Calculated properties

cubic ScGe<sub>2</sub>TaO<sub>6</sub> in Fm-3m by r2SCAN -> CBM effective mass 0.30 m_e
rhombohedral Y<sub>2</sub>Sc<sub>2</sub>InN<sub>5</sub> in R3m by PET-OMAD-S (machine-learned potential) -> G<sub>Hill</sub> 111.3 GPa, Young's modulus (Voigt–Reuss–Hill average) 276.4 GPa, C11 340.9 GPa, C12 103.4 GPa, C13 92.68 GPa, C33 343.1 GPa
monoclinic ZrTi<sub>3</sub>Si<sub>3</sub>Ge in Pm, -2.4% biaxial strain parallel to (001) by MACE-MPA-0 (machine-learned potential) -> strain energy per atom 13.81 meV per atom, mean in-plane normal stress in the tension-positive convention -5.838 GPa
monoclinic Na<sub>5</sub>InSe<sub>2</sub>S<sub>2</sub> in P2<sub>1</sub>, uniaxial strain ε = +1% along [001] by PET-MAD-S 1.6 (machine-learned potential) -> volume per atom 24.8 Å3/atom
monoclinic AlB<sub>3</sub>N<sub>3</sub>P in Cm by PBE+D3(BJ) -> volume per atom 11.0 Å3/atom
rhombohedral In<sub>3</sub>GaP<sub>4</sub> in R3m, -2.4% (0001) biaxial strain, out-of-plane dimension fixed by GFN1-xTB (tight binding) -> strain energy per atom 15.30 meV per atom, mean in-plane normal stress in the tension-positive convention -4.256 GPa
hexagonal CoAl<sub>3</sub> in P-6m2 by MEAM (force field) -> G<sub>Hill</sub> 36.90 GPa, Young's modulus (Voigt–Reuss–Hill average) 99.66 GPa, C11 170.6 GPa, C12 109.4 GPa, C13 81.56 GPa, C33 132.4 GPa
monoclinic HfTiO<sub>4</sub> in Pc by PBE -> crystal density 7.292 g cm⁻³, mean nearest-neighbour distance 1.924 Å, cell parameter a 4.976 Å, lattice constant b 4.985 Å, lattice parameter c 5.367 Å, lattice angle β of the conventional cell 96.62 degrees; vs measured: HfTiO4 (Pbcn): density = 7.21 g/cm³
rhombohedral Sb in R-3m, -1% biaxial strain in the (0001) plane by SCAN -> volume per atom 29.7 Å3/atom; vs measured: unstrained Sb (R-3m): volume = 29.96 Å³/atom (4 K, diffraction)
monoclinic WSiC<sub>2</sub> in Pm by PBE -> density of states within about 0.4 eV of the Fermi energy 0.362 states/eV per atom
hexagonal TiSiC<sub>2</sub> in P6<sub>3</sub>mc by PBE -> CBM effective mass 0.67 m_e
monoclinic CaCdSi<sub>2</sub>O<sub>6</sub> in C2/c by PBE0@PBE -> calculated direct band gap 6.551 eV
orthorhombic ZnSiO<sub>3</sub> in Ibam, -2% biaxial strain parallel to (100) by PBEsol -> distance from silicon to the furthest atom in its first coordination sphere 1.630 Å, (100) out-of-plane strain -0.430 %
PtCuAl2 in P2/m, -3% biaxial strain in the (001) plane by LDA -> density of states within about 0.2 eV of the Fermi energy 0.356 states/eV per atom, avg. Fermi velocity v<sub>F</sub> 6.875 10⁵ m/s, strain energy per atom 25.93 meV per atom, mean in-plane normal stress in the tension-positive convention -10.67 GPa
zinc-blende CdS, -1.5% biaxial strain parallel to (111) by TPSS -> CBM effective mass 0.14 m_e; vs measured: unstrained CdS (hexagonal, P63mc): electron mass = 0.21 m_e
cubic Ta<sub>3</sub>NbC<sub>4</sub> in Pm-3m, +0.8% biaxial strain parallel to (001) by SevenNet-l3i5 (machine-learned potential) (remark: without LO-TO splitting) -> ω<sub>max</sub>(Γ) 536 cm^-1